1. cubic RuRh2In in Fm-3m, #225: PBEsol+DMFT calculated band gap 0.0 eV
2. monoclinic SrLaO4 in Cm, #8: TPSS calculated band gap 0.0 eV
3. rhombohedral KAg2BiCl6 in R-3, #148: r2SCAN0 calculated band gap 5.5 eV
4. rhombohedral YSc5AlN7 in R3m, #160, -2% uniaxial strain along [1-100]: r2SCANh calculated band gap 1.0 eV
5. CaHSCl in P63mc: DFT-HSE06 calculated band gap 5.3 eV
6. cubic BaSnF6 in Fm-3m, #225: PBEsol+D3 calculated band gap 5.5 eV
7. tetragonal CsMg4P3 in P4/mmm, #123, on the lattice of CsMg4As3: DFT-HSE06 calculated band gap 2.1 eV
8. tetragonal Th4N4BrF3 in I4mm, #107: r2SCAN+SOC calculated band gap 3.0 eV
9. orthorhombic CaRhZn in Imma, #74: DFT-PBEsol calculated band gap 0.0 eV
10. tetragonal SrSiAs2 in I-42d, #122: DFT-HSE06 calculated band gap 1.5 eV
11. tetragonal BeZnS2 in P-4m2, #115, -1.5% uniaxial strain along [001]: DFT-HSE06 calculated band gap 4.2 eV
12. Bi3S3Se2 in I4/mmm: HSE06+D3(BJ) calculated band gap 0.0 eV
13. rhombohedral LaNi2Ga in R-3m, #166, on the lattice of LaNi2Si: DFT-HSE06 calculated band gap 0.0 eV
14. orthorhombic BaSr3SbBr5 in Imm2, #44: DFT-HSE06 calculated band gap 2.1 eV
15. wurtzite-derived Mg2PN3, +2% biaxial strain in the (100) plane, other dimensions held: DFT-HSE06 calculated band gap 4.7 eV; vs experiment: unstrained Mg2PN3 (Cmc21): band gap 5.0 eV (powder, diffuse reflectance)
16. hexagonal SrNi2Al3 in P6/mmm, #191: DFT-PBEsol calculated band gap 0.0 eV
17. tetragonal Mg2GeO4 in I-42m, #121: DFT-r2SCAN calculated band gap 4.2 eV; vs experiment: Mg2GeO4 (spinel, Fd-3m): optical gap 5.1 eV (film, spectroscopic ellipsometry)
18. hexagonal Y4C2SbAs in P-6m2, #187: LAK calculated band gap 0.0 eV
19. triclinic BaAg2GeSSe3 in P1, #1, +1% uniaxial strain along [100]: DFT-HSE06 calculated band gap 1.2 eV
20. Au2AgPdIn2 in P-4m2: DFT-HSE06 calculated band gap 0.0 eV
21. LaBiAl2O6 in Imm2, +3% uniaxial strain along [100]: DFT-r2SCAN calculated band gap 3.9 eV
22. half-Heusler TaRuSb: r2SCAN+rVV10 calculated band gap 0.9 eV
23. trigonal HfSnPtS6 in P3m1, #156: HSE06+D3(BJ) calculated band gap 1.2 eV
24. rhombohedral Lu3Se2SF3 in R32, #155: DSH+SOC calculated band gap 3.0 eV
25. SmOBr in P4/nmm: DFT-HSE06 (remark: doubtful: it relaxed to a cell whose proportions differ from the given one's by over 8%) calculated band gap 3.3 eV
26. SnSiP2 in I-42d, on the lattice of ZnSiP2: DFT (LDA) calculated band gap 0.0 eV
27. tetragonal Zr2CuGe in P4/mmm, #123: HSEsol calculated band gap 0.0 eV
28. rhombohedral H3SBr in R3m, #160, +3% uniaxial strain along [1-100]: r2SCAN+D3(BJ) calculated band gap 4.7 eV
29. tetragonal MgZn2S2Se in I-4m2, #119, +0.75% shear strain between [110] and [001]: DFT-r2SCAN calculated band gap 2.6 eV
30. orthorhombic ordered Hg0.75Zn0.25S0.5Te0.5 in Pmm2, #25, on the lattice of Cd3ZnS2Te2: DFT-r2SCAN calculated band gap 0.0 eV
31. tetragonal Cu2CaSiSe4 in I-42m, #121: DFT-HSE06 calculated band gap 2.3 eV
32. VTaNbC3 in P-3m1: MS-B86bl calculated band gap 0.0 eV